Calculated properties

Crystal  Symmetry  Method  Remark  Result  measured
rocksalt yttrium monoselenide  Fm-3m  PBEsol+SOC  -  volume 23.0 Å³/atom  volume 23.19 Å³/atom (diffraction)
LiZrNiIn  P4/nmm  DFT-HSE06  doubtful: it includes the strain energy of another functional's geometry  energy of formation -0.25 eV/atom  -